Simulation summary

- SnSr2SbP2 in P4mm, tetragonal: PBE+D3(BJ) volume 28 Å3/atom
- VNbBi2O8 in I-4m2, tetragonal: GGA-PBEsol volume 15 Å3/atom
- TiWTa4Al18 in Cmmm: GGA-PBE volume 16 Å3/atom
- AlSb in R-3m: r2SCAN+D3(BJ) volume 23 Å3/atom [experimental value: AlSb (F-43m): volume 28.86 Å³/atom (diffraction)]